First-principles data

## ZnHf2C in R-3m, rhombohedral, neutral C vacancy (VC), supercell size: 28 atoms
HSE06 results
D(E) averaged from about 0.4 eV below to about 0.4 eV above EF: 0.373 states/eV per atom

## (101) Rh2CsAs2 surface in I4/mmm, tetragonal, 3.8 Å thick film
TM results
remark: doubtful: it includes the strain energy of another functional's geometry
surface energy σ: 1.06 J/m2

## V3C2 in R-3c, rhombohedral, neutral C vacancy (Vac_C), V-rich limit, 40-atom supercell
mBEEF results
remark: doubtful: it includes the strain energy of another functional's geometry
energy of formation: -0.04 eV

## Fe6MnGe6 in P6/mmm, hexagonal, Ga atom occupying a Ge lattice site (GaGe) (site 1 of 3), 5.56% Ga substitution
PBEsol results
lattice parameter a: 4.928 Å
c-axis lattice parameter: 7.906 Å
average distance from the dopant site to its 6 nearest neighbors: 2.445 Å
relative change in volume per atom: 0.149 %

## Sn2BiSb3Te8 in Cm, neutral Te interstitial, 42-atom cell
r2SCAN+rVV10 results
computed largest spacing between adjacent energy levels near the Fermi level: 0.325 eV
computed highest occupied to lowest unoccupied eigenvalue gap: 0.325 eV

## potassium hexafluoroosmate(V) (KOsF6) in R-3, rhombohedral, (11-20) surface, 11.3 Å thick film
vdW-DF-C09 results
total magnetic moment per atom: 0.38 μB/atom

## (11-20) AlSrSiH surface in P3m1, trigonal, 8.4 Å thick film
HLE17 results
E_vac − E_CBM: 3.71 eV

## Ti2TeSe6, Po atom occupying a Te lattice site (PoTe) in a sheet, 1-in-5 replacement
HISS results
VBM depth below vacuum: 6.18 eV

## In2TeSe in R-3m, rhombohedral, P atom occupying a Se lattice site (PSe), 1-in-7 replacement
optB88-vdW results
D(E) averaged from about 0.4 eV below to about 0.4 eV above EF: 0.440 states/eV per atom

## Ag2CdSiS4 in Pmn21, Bi substituting for S (site 1 of 3), 1 in 16
PBE0 results
computed largest spacing between adjacent energy levels near the Fermi level: 1.495 eV
computed highest occupied to lowest unoccupied eigenvalue gap: 1.495 eV
cell spin magnetic moment: 1 μB
largest atomic spin magnetic moment: 0.270 μB
experiment: undoped Ag2CdSiS4 (Pmn21): band gap 2.56 eV (powder, diffuse reflectance)

## Rh3Zr2Hf, (001) slab, slab thickness of about 15 Å, indexed in the ordered cell, Rh atoms nearest the surface replaced with Co
PBEsol results
D(E) averaged from about 0.2 eV below to about 0.2 eV above EF: 0.601 states/eV per atom

## Co3Pt4Cu in P4/mmm, (110) surface, 5.7 Å film
r2SCAN results
average nearest-neighbour interatomic distance: 2.614 Å
distance between the top and bottom atomic planes of the slab: 3.823 Å
closest atom–atom distance: 2.585 Å